DFT results

When AuCoS2 (space group R-3m, #166) is calculated with TASK, the calculated direct band gap is 1.284 eV.

When a (001) slab of alpha-cristobalite O2Si (12.3 Å slab) is calculated with N12-SX, the calculated direct band gap is 5.711 eV. In experiments on bulk O2Si (P42/mnm), the optical gap is 8.75 eV (single crystal, 290 K, optical absorption threshold).